With LDA, we obtain for PbSnGe4 (space group Imm2) (+6.75% shear strain between [010] and [100]) an electronic density of states near the Fermi level (within about 0.2 eV) of 0.174 states/eV per atom, a strain-induced change in total energy of 7.283 meV/atom and a shear stress τ of 1.262 GPa.

With GGA-PBEsol, we obtain for InScY2N4 (space group Cmmm) (+2.4% biaxial strain in the (001) plane, other dimensions held) a lowest ω_opt(Γ) (< 0 if imaginary) of -25.74 cm-1.

Calculations on CuSnSb (space group P3m1) with r²SCAN yield a cell volume per atom of 23.5 Å³ per atom.

With r²SCAN, we obtain for PtSi (space group Pm-3m) an electronic density of states near the Fermi level (within about 0.2 eV) of 0.298 states/eV per atom and a Fermi-surface average of vF of 11.09 10⁵ m/s.

Calculations on NbS2 (space group P42/mnm) (at 2.5 GPa) with SevenNet-0 (machine-learned potential) (remark: without LO-TO splitting) yield a maximum zone-center phonon frequency (no LO-TO splitting) of 417 cm-1. Measurements on NbS2 (3-layer polytype, R3m) at ambient pressure find a highest zone-centre phonon of 450 cm⁻¹ (Raman spectroscopy).

Calculations on MnFe2Al3 (space group P4/mmm) with PET-OMat-S (machine-learned potential) yield a C44 of 130.2 GPa, a ν (Hill average) of 0.277, a longitudinal sound velocity vl (polycrystalline) of 6.848 km/s, a shear sound speed (polycrystalline) of 3.803 km/s and a Debye temperature (elastic) of 548.0 K.

Calculations on rock-salt indium nitride with HSE12+SOC yield a calculated VBM–CBM gap of 1.48 eV. As measured, InN (wurtzite, P63mc) has a band gap of 0.7 eV (298 K, approximate).

Calculations on Sn4CuCo (space group P4/mmm) with HSE yield a cell volume per atom of 20.5 Å³ per atom.